{"compound": "Ba2LuPO6", "space_group": "Fm-3m", "method": "PBEsol", "static dielectric constant": 20.5}
{"compound": "tetragonal Ag2GeSiSr2", "space_group": "P4mm", "method": "PBEsol", "K0 [GPa]": 50}
{"compound": "Ca2STe", "space_group": "R-3m", "method": "r2SCAN", "calculated VBM–CBM gap [eV]": 1.77}
{"compound": "orthorhombic AlIrMo", "space_group": "Imma", "method": "WC", "calculated VBM–CBM gap [eV]": 0.00}
{"compound": "orthorhombic ordered MoGe0.5Si1.5", "space_group": "Amm2", "method": "r2SCAN+rVV10", "volume per atom [A^3/atom]": 13.8}
{"compound": "monoclinic ordered Hf0.5Ti0.5Si2", "space_group": "C2/m", "method": "PBEsol", "DOS within ~0.2 eV of EF [states/eV per atom]": 0.519, "ħω_p (directional average) [eV]": 5.894, "direction-averaged ρλ [10⁻¹⁶ Ω m²]": 9.751}
{"compound": "Tl2SCl6", "space_group": "Immm", "system": "on the lattice of K2SCl6", "method": "HISS", "calculated VBM–CBM gap [eV]": 3.18}
{"compound": "monoclinic Co2FeNi5", "space_group": "P2/m", "method": "HSE06", "volume per atom [A^3/atom]": 11.4}
{"compound": "trigonal AlAs2In5P4", "space_group": "P3m1", "system": "(0001) biaxial strain, ε = +1.6%", "method": "GW (G₀W₀@HSE06)", "calculated VBM–CBM gap [eV]": 1.34}
{"compound": "orthorhombic Al3Ru", "space_group": "Pmmn", "method": "LDA", "volume per atom [A^3/atom]": 14.8}
{"compound": "hexagonal Al3Mg3PtSi2", "space_group": "P-62m", "method": "rVV10", "volume per atom [A^3/atom]": 17.6}
{"compound": "zinc aluminate spinel", "system": "-2.25% [111] uniaxial strain", "method": "PBEsol", "volume per atom [A^3/atom]": 9.3, "measured": "unstrained ZnAl2O4 (Fd-3m): volume = 9.44 Å³/atom (diffraction)"}
{"compound": "monoclinic LuO7ScSi2", "space_group": "C2", "method": "BEEF-vdW", "effective mass of electrons [m₀]": 2.69}
{"compound": "monoclinic GeMg2O8SnZn2", "space_group": "C2/m", "method": "rigid-ion Morse (force field)", "minimum optical phonon frequency ω_min at the Γ point (imaginary modes negative) [cm^-1]": 145.3}
{"compound": "rhombohedral Pt3SeTe5", "space_group": "R3", "method": "rVV10", "DOS within ~0.4 eV of EF [states/eV per atom]": 0.407, "Voigt–Reuss–Hill shear modulus [GPa]": 28.90, "Young's modulus (Voigt–Reuss–Hill average) [GPa]": 73.55, "highest zone-center phonon frequency of the computed cell [cm^-1]": 162.0, "ΔE_mix vs. P-3m1 PtSe2 and P-3m1 PtTe2 [meV/atom]": 8.235, "ν (Hill average)": 0.273}
{"compound": "trigonal GeSSc4Te6", "space_group": "P-3m1", "method": "r2SCAN+rVV10", "volumetric mass density [g/cc]": 5.223, "nearest-neighbor distance averaged over all atoms [Å]": 2.847, "cell length a [Å]": 4.054, "lattice constant c [Å]": 23.46, "average Sc-site bond length (6 nearest neighbors) [Å]": 2.875}
{"compound": "hexagonal molybdenum phosphide (MoP)", "space_group": "P-6m2", "method": "PBEsol", "DOS within ~0.2 eV of EF [states/eV per atom]": 0.387, "mean carrier speed at the Fermi energy [10⁵ m/s]": 6.274}
{"compound": "tetragonal Cl5CsIn4", "space_group": "I4/m", "method": "r2SCAN", "orientationally averaged effective hole mass (harmonic average) [m₀]": 0.755}
{"compound": "tetragonal MgMoZn2", "space_group": "P4/mmm", "method": "HSE12s", "DOS within ~0.2 eV of EF [states/eV per atom]": 0.430, "mean carrier speed at the Fermi energy [10⁵ m/s]": 5.533}
{"compound": "SrMgSb", "space_group": "I4/mmm", "system": "at 4 GPa", "method": "LDA", "calculated VBM–CBM gap [eV]": 0.00}
{"compound": "trigonal Hf2S3Te3V", "space_group": "P3m1", "method": "rVV10+SOC", "magnetic moment per atom [μB/atom]": 0.14}
{"compound": "Sr2Ca2Cd2P2BiSb", "space_group": "Cm", "method": "PBEsol", "transverse acoustic velocity vT in polycrystalline form [km s⁻¹]": 2.185, "θD from elastic constants [K]": 238.5}
{"compound": "orthorhombic Ca2CuSi", "space_group": "Amm2", "method": "PET-OMAD-S (machine-learned potential)", "volume per atom [A^3/atom]": 23.5}
{"compound": "CaNiSi2", "space_group": "R3m", "method": "r2SCAN", "volumetric mass density [g/cc]": 3.623, "nearest-neighbor distance averaged over all atoms [Å]": 2.491, "cell length a [Å]": 3.861, "lattice constant c [Å]": 16.50, "average Ca-site bond length (11 nearest neighbors) [Å]": 3.163}